Simulation summary

Crystal  Symmetry  Theory  Result  measured
orthorhombic tungsten manganese oxide (WMnO4)  #65  DFT-HSE06  average volume per atom 11.7 A^3/atom  WMnO4 (P2/c): volume = 11.58 Å³/atom (diffraction)
tetragonal lanthanum gold indium germanide (LaAuInGe2)  #119  DFT-PBEsol  density of states within about 0.2 eV of the Fermi energy 0.348 states/eV per atom; isotropic shear modulus μ (Hill approximation) 17.15 GPa; VRH-averaged elastic modulus E 48.18 GPa; C11 126.1 GPa; C12 61.48 GPa; C13 65.09 GPa  -